When KAgC2N2 (R-3m, rhombohedral) is calculated with r2SCAN, the volume is 23 Å³/atom. Measurements on KAgC2N2 (P-31c) find a volume of 23.02 Å³/atom (diffraction).
We ran PBEsol on SrZn2Te3 (P-3m1, trigonal) and found that its lowest optical phonon at the zone centre (negative if imaginary) is -64.69 cm⁻¹, its reflectance at 589 nm is 40.82 %, its refractive index at 589 nm is 4.194, its extinction coefficient at 589 nm is 1.171, its refractive index at 193 nm is 0.961 and its extinction coefficient at 193 nm is 1.921.
When Hf2IrAl5 (C2/m, monoclinic) (constrained to the Ti2IrAl5 lattice) is calculated with optB88-vdW, the calculated band gap is 0.0 eV.
We ran DD-RSH-CAM on NaAlSiS4 (I-4, tetragonal) (constrained to the AgAlSiS4 lattice) and found that its calculated band gap is 5.7 eV.
We ran rVV10 on HfTiZr4Si4 (P4/m, tetragonal) (remark: doubtful: it includes the strain energy of another functional's geometry) and found that its formation energy is -0.8 eV/atom.
When Ga3Se2S (P3m1, trigonal) (pressurized to 2 GPa) is calculated with r²SCAN+D3(BJ), the volume is 22 Å³/atom.
We ran PBEsol on BaSrZr2O6 (I-42m, tetragonal) and found that its volume is 14 Å³/atom.
When ScAgSe2 (P-3m1, trigonal) (biaxially strained by +2.25% in the (10-10) plane) is calculated with PET-OMat-S (machine-learned potential), the energy relative to the unstrained cell is 5.082 meV/atom and the mean in-plane stress, positive in tension is 1.405 GPa.
When WTiTe4 (Cmm2) is calculated with vdW-DF, the density of states within about 0.2 eV of the Fermi level is 0.622 states/eV per atom.
When Mg2PdAl (P4/mmm, tetragonal) is calculated with PBEsol, the density of states within about 0.2 eV of the Fermi level is 0.346 states/eV per atom and the mean Fermi velocity is 9.116 10⁵ m/s.
We ran PBEsol on ScGa2AlN4 (Pmm2, orthorhombic) and found that its volume is 12 Å³/atom.
We ran TASK on TiAl3-type Pd3In (I4/mmm) (-3% uniaxial strain along [100]) and found that its density of states within about 0.2 eV of the Fermi level is 0.369 states/eV per atom and its mean Fermi velocity is 7.227 10⁵ m/s.
We ran LDA on Nb4Mo2C3 (P3m1, trigonal) (remark: doubtful: it includes the strain energy of another functional's geometry) and found that its formation energy is -0.4 eV/atom.
When Rb2AgAsF6 (Fm-3m, cubic) is calculated with r2SCAN, the density is 4.473 g/cm³, the mean distance to the nearest neighbour is 2.297 Å, the lattice constant a is 8.856 Å and the mean distance from the As site to its 6 nearest neighbours is 2.045 Å.
We ran PBEsol on La2LuSn2 (Immm) (remark: without LO-TO splitting) and found that its highest zone-center phonon frequency is 163 cm-1.
We ran sX-LDA on cadmium diarsenide (CdAs2) (I4_122, tetragonal) ((110)-plane biaxial strain: +2%, cell clamped out of plane) and found that its calculated band gap is 0.5 eV. Experiment gives unstrained CdAs2 (I4122) a band gap of 1.0 eV (approximate value, crystalline).